First-principles data

rhombohedral LiAsF6 (No. 148), under +3.38% shear between [11-20] and [1-100] / GW (G₀W₀@PBE) / calculated min. direct gap: 9.981 eV
SrGa2 (P6/mmm) / r²SCAN / electronic DOS in a window of about ±0.2 eV centered on the Fermi energy: 0.384 states/eV per atom / mean carrier speed at the Fermi energy: 6.090 10⁵ m/s / modulus of rigidity (Hill average): 36.57 GPa / VRH Young's modulus: 87.39 GPa / elastic constant C11: 118.7 GPa / elastic constant C12: 28.45 GPa
monoclinic SnGeSi10 (No. 8), (100) biaxial strain, ε = -3% / GGA-PBE (remark: doubtful: the gap is so narrow that the bands may be inverted) / average electron effective mass: 0.34 m0
orthorhombic MnHg2Ge2 (No. 69) / vdW-DF-C09 (remark: not the ground state) / average volume per atom: 19 Å³/atom
rhombohedral MgGeN2 (No. 160) / DFT-LDA (remark: doubtful; without LO-TO splitting) / highest Γ-point phonon frequency: 838 cm^-1
CdZnSe2 (R3m) / DFT-LDA / lowest ω_opt(Γ) (< 0 if imaginary): 29.03 cm^-1
face-centered cubic Cu / WC / average volume per atom: 11 Å³/atom [experiment: volume 11.58 Å³/atom (diffraction)]
tetragonal YSi2TaO8 (No. 82) / MACE-MPA-0 (machine-learned potential) (remark: without LO-TO splitting) / highest Γ-point phonon frequency: 823 cm^-1